Simulation summary

When Cu3Mg4Rh (P4/mmm) is calculated with HSE, the theoretical energy gap is 0.00 eV.
We ran DD-r2SCANH on BrScTe (C2/m) and found that its theoretical energy gap is 2.55 eV.
When AgSe2Y (P-42_1m) is calculated with DD-r2SCANH, the theoretical energy gap is 2.09 eV.
When BaCuLaS2Se (Cmcm) is calculated with TM, the theoretical energy gap is 1.30 eV.
Experimentally, AgO2Sc (R-3m) has an optical gap of 3.8 eV (powder, diffuse reflectance). When AgO2Sc (R-3m) is calculated with GGA-PBEsol, the theoretical energy gap is 0.00 eV.
We ran ωB97X on As2B4PSb (Pmm2) (-0.5% equibiaxial strain in (100)) and found that its theoretical energy gap is 5.83 eV.
When La2PSe (P4/mmm) is calculated with HSE, the theoretical energy gap is 0.00 eV.
We ran HSE on Zr2N2O (C2/m) and found that its theoretical energy gap is 3.29 eV.